Calculated properties

WC gives Ru4Pt2NiAl7 (space group P4mm) (-2.4% uniaxial strain along [110]) a calculated band gap of 0.00 eV. vdW-DF-cx predicts that orthorhombic Hf4ZrC2N3 (space group Imm2, No. 44) (+1% biaxial strain in (001), no Poisson relaxation) has a calculated band gap of 0.00 eV. HSE gives tetragonal zircon BiVO4 (space group I41/amd) (at 12 GPa) a calculated band gap of 3.13 eV. GGA-PBE predicts that trigonal Eu3STe2 (space group P-3m1, No. 164) has a calculated band gap of 0.00 eV. HSE06@PBE predicts that trigonal Zn6S5Se (space group P3m1, No. 156) (-1% (0001) biaxial strain) has a calculated band gap of 2.72 eV. HSE gives cubic strontium titanate (space group Pm-3m, No. 221) a calculated band gap of 3.34 eV. Experiment gives SrTiO3 (Pm-3m) a band gap of 3.2 eV (cubic perovskite). HSE06@PBE predicts that rhombohedral BaSrAsI (space group R3m, No. 160) has a calculated band gap of 1.96 eV. TASK predicts that tetragonal SnPbSi2Ge4 (space group I-4, No. 82) has a calculated band gap of 0.40 eV. GGA-PBE gives hexagonal TaVN2 (space group P-6, No. 174) (under uniaxial strain of -0.75% in the [0001] direction) a calculated band gap of 0.00 eV. MS2 predicts that cubic ScAs (scandium arsenide) (space group F-43m, No. 216) has a calculated band gap of 1.80 eV. When ScAs (Fm-3m) is measured, the band gap is 0 eV (metallic, no gap). LDA predicts that rhombohedral ordered CdSe0.25Te0.75 (space group R3m, No. 160) has a calculated band gap of 0.16 eV. GGA-PBE predicts that hexagonal vanadium disilicide (under uniaxial strain of -2.4% in the [11-20] direction) has a calculated band gap of 0.00 eV. In experiments on unstrained VSi2 (P6222), the band gap is 0 eV (a metal, no gap).